Calculated properties

β-titanium; DFT-PBEsol; DOS within ~0.2 eV of E_F 2.174 states/eV per atom; Fermi-surface average of v_F 3.127 10⁵ m/s; Drude plasma energy ħω_p averaged over directions 6.144 eV; ρ_0λ averaged over transport directions 4.597 10⁻¹⁶ Ω m² [measured: Ti (P63/mmc): plasma energy = 2.52 eV (Drude fit by eye to infrared optical constants)]
ordered CaAuAgSi₀.₅Ge₁.₅ (space group C2, no. 5); DFT (LDA) (remark: doubtful: it includes the strain energy of another functional's geometry); ΔE_f -0.45 eV per atom